Computed values

- Sn2In2CdMg3Sr2 (#5): PET-OMAD-S (machine-learned potential) Voigt–Reuss–Hill shear modulus 22.09 GPa, Young's modulus E in the Hill approximation 55.91 GPa, highest phonon frequency at q = 0 for the cell used in the calculation 241.1 cm^-1, alloy formation enthalpy from the I4mm parent compounds SrMg2InSn and SrCd2InSn -6.619 meV/atom, Hill-averaged Poisson ratio 0.265, isotropic aggregate VP 3.688 km s⁻¹
- Sn3TeSeI2 (#8): PET-OMAD-S (machine-learned potential) Voigt–Reuss–Hill shear modulus 7.72 GPa, Young's modulus E in the Hill approximation 20.18 GPa, highest phonon frequency at q = 0 for the cell used in the calculation 146.6 cm^-1, alloy formation enthalpy from the C2/m parent compounds Sn3Se2I2 and Sn3Te2I2 2.166 meV/atom, Hill-averaged Poisson ratio 0.308, isotropic aggregate VP 2.224 km s⁻¹
- HfMoN2 (P-6): PET-OMAD-S (machine-learned potential) Voigt–Reuss–Hill shear modulus 138.8 GPa, Young's modulus E in the Hill approximation 355.9 GPa, elastic stiffness c11 428.7 GPa, elastic stiffness c12 223.0 GPa, elastic stiffness c13 145.5 GPa, elastic stiffness c33 566.1 GPa
- V2WTaC4 (#10): PET-OMat-S (machine-learned potential) Voigt–Reuss–Hill shear modulus 181.5 GPa, Young's modulus E in the Hill approximation 452.5 GPa, Hill-averaged Poisson ratio 0.246, isotropic aggregate VP 7.104 km s⁻¹, S-wave velocity of the polycrystalline material 4.121 km s⁻¹, θD from the mean sound velocity 632.1 K
- Hf5Pd3 (P4/mmm): SevenNet-0 (machine-learned potential) Voigt–Reuss–Hill shear modulus 25.42 GPa, Young's modulus E in the Hill approximation 72.22 GPa, elastic stiffness c11 177.6 GPa, elastic stiffness c12 137.0 GPa, elastic stiffness c13 137.4 GPa, elastic stiffness c33 184.3 GPa
- AlCuNiPd (#119): MACE-MPA-0 (machine-learned potential) Voigt–Reuss–Hill shear modulus 45.55 GPa, Young's modulus E in the Hill approximation 124.4 GPa, elastic stiffness c11 203.1 GPa, elastic stiffness c12 105.2 GPa, elastic stiffness c13 150.1 GPa, elastic stiffness c33 174.3 GPa
- Rh4V (#87): PET-OMat-S (machine-learned potential) Voigt–Reuss–Hill shear modulus 124.3 GPa, Young's modulus E in the Hill approximation 318.2 GPa, elastic stiffness c11 389.1 GPa, elastic stiffness c12 147.9 GPa, elastic stiffness c13 191.7 GPa, elastic stiffness c33 334.6 GPa
- SnZnCu2SeTe3 (#8): PET-OMat-S (machine-learned potential) Voigt–Reuss–Hill shear modulus 20.58 GPa, Young's modulus E in the Hill approximation 54.01 GPa, Hill-averaged Poisson ratio 0.312, isotropic aggregate VP 3.626 km s⁻¹, S-wave velocity of the polycrystalline material 1.895 km s⁻¹, θD from the mean sound velocity 207.9 K
- Au3AgZn2 (P4/mmm): MACE-MPA-0 (machine-learned potential) Voigt–Reuss–Hill shear modulus 16.23 GPa, Young's modulus E in the Hill approximation 46.35 GPa, elastic stiffness c11 110.9 GPa, elastic stiffness c12 103.2 GPa, elastic stiffness c13 105.0 GPa, elastic stiffness c33 110.0 GPa
- lithium magnesium nitride (#216): PBEsol Voigt–Reuss–Hill shear modulus 85.80 GPa, Young's modulus E in the Hill approximation 201.9 GPa, elastic stiffness c11 270.8 GPa, elastic stiffness c12 20.71 GPa, elastic stiffness c44 66.41 GPa
- Na2AsInTe4 (#10): PBEsol Voigt–Reuss–Hill shear modulus 17.77 GPa, Young's modulus E in the Hill approximation 45.32 GPa, Hill-averaged Poisson ratio 0.275, isotropic aggregate VP 3.260 km s⁻¹, S-wave velocity of the polycrystalline material 1.815 km s⁻¹, θD from the mean sound velocity 196.5 K
- potassium hexafluororuthenate(V) (#149): SevenNet-0 (machine-learned potential) Voigt–Reuss–Hill shear modulus 3.92 GPa, Young's modulus E in the Hill approximation 10.48 GPa, elastic stiffness c11 12.34 GPa, elastic stiffness c12 7.69 GPa, elastic stiffness c13 10.66 GPa, elastic stiffness c33 21.28 GPa
- Y3ZnN (#221): PET-MAD-S 1.6 (machine-learned potential) Voigt–Reuss–Hill shear modulus 53.48 GPa, Young's modulus E in the Hill approximation 130.2 GPa, elastic stiffness c11 151.5 GPa, elastic stiffness c12 39.58 GPa, elastic stiffness c44 51.87 GPa, Hill-averaged Poisson ratio 0.218
- BiPb2Ba4AsSb2 (#6): PET-MAD-S 1.6 (machine-learned potential) Voigt–Reuss–Hill shear modulus 10.02 GPa, Young's modulus E in the Hill approximation 26.65 GPa, Hill-averaged Poisson ratio 0.330, isotropic aggregate VP 2.564 km s⁻¹, S-wave velocity of the polycrystalline material 1.291 km s⁻¹, θD from the mean sound velocity 124.8 K
- ZrHfN2O (#107): MACE-MPA-0 (machine-learned potential) Voigt–Reuss–Hill shear modulus 30.47 GPa, Young's modulus E in the Hill approximation 84.68 GPa, elastic stiffness c11 147.7 GPa, elastic stiffness c12 125.5 GPa, elastic stiffness c13 101.2 GPa, elastic stiffness c33 202.5 GPa
- SnCdAg2SeS3 (#6): PBEsol Voigt–Reuss–Hill shear modulus 11.78 GPa, Young's modulus E in the Hill approximation 32.92 GPa, highest phonon frequency at q = 0 for the cell used in the calculation 328.6 cm^-1, alloy formation enthalpy from the Pm parent compounds Ag2CdSnS4 and Ag2CdSnSe4 11.10 meV/atom, Hill-averaged Poisson ratio 0.397, isotropic aggregate VP 3.630 km s⁻¹
- calcia: PBEsol Voigt–Reuss–Hill shear modulus 80.16 GPa, Young's modulus E in the Hill approximation 195.4 GPa, elastic stiffness c11 230.0 GPa, elastic stiffness c12 58.81 GPa, elastic stiffness c44 76.74 GPa; vs measured: shear modulus = 81.2 GPa (lime, 298 K, isotropic average), Young's modulus = 200 GPa (ceramic), C11 = 224 GPa (lime, single crystal, 298 K), C12 = 62 GPa, C44 = 81 GPa (single crystal, single-crystal ultrasonics)
- TiSc2B6 (#191): PET-OMAD-S (machine-learned potential) Voigt–Reuss–Hill shear modulus 201.7 GPa, Young's modulus E in the Hill approximation 453.3 GPa, elastic stiffness c11 525.0 GPa, elastic stiffness c12 51.35 GPa, elastic stiffness c13 81.67 GPa, elastic stiffness c33 350.0 GPa
- InGa4PBi4 (#160): PET-OMat-S (machine-learned potential) Voigt–Reuss–Hill shear modulus 17.19 GPa, Young's modulus E in the Hill approximation 44.55 GPa, elastic stiffness c11 58.54 GPa, elastic stiffness c12 25.13 GPa, elastic stiffness c13 22.13 GPa, elastic stiffness c33 71.97 GPa
- calcium metatantalate (#12): PBEsol Voigt–Reuss–Hill shear modulus 53.84 GPa, Young's modulus E in the Hill approximation 137.8 GPa, highest phonon frequency at q = 0 for the cell used in the calculation 846.0 cm^-1, Hill-averaged Poisson ratio 0.280, isotropic aggregate VP 5.114 km s⁻¹, S-wave velocity of the polycrystalline material 2.829 km s⁻¹
- NaLiCoSnO4 (P2/m): MACE-MPA-0 (machine-learned potential) Voigt–Reuss–Hill shear modulus 41.06 GPa, Young's modulus E in the Hill approximation 107.0 GPa, highest phonon frequency at q = 0 for the cell used in the calculation 532.6 cm^-1, Hill-averaged Poisson ratio 0.302, isotropic aggregate VP 5.380 km s⁻¹, S-wave velocity of the polycrystalline material 2.863 km s⁻¹
- AlHfSe (#129): MACE-MPA-0 (machine-learned potential) Voigt–Reuss–Hill shear modulus 46.81 GPa, Young's modulus E in the Hill approximation 120.0 GPa, elastic stiffness c11 123.9 GPa, elastic stiffness c12 94.50 GPa, elastic stiffness c13 56.77 GPa, elastic stiffness c33 159.3 GPa
- Zn3HgS3Se (Pm): Stillinger-Weber (force field) Voigt–Reuss–Hill shear modulus 27.54 GPa, Young's modulus E in the Hill approximation 73.65 GPa, highest phonon frequency at q = 0 for the cell used in the calculation 448.5 cm^-1, Hill-averaged Poisson ratio 0.337, isotropic aggregate VP 4.546 km s⁻¹, S-wave velocity of the polycrystalline material 2.253 km s⁻¹
- AgRuCo (#107): PET-OMat-S (machine-learned potential) Voigt–Reuss–Hill shear modulus 69.95 GPa, Young's modulus E in the Hill approximation 180.1 GPa, elastic stiffness c11 274.8 GPa, elastic stiffness c12 75.25 GPa, elastic stiffness c13 103.1 GPa, elastic stiffness c33 176.2 GPa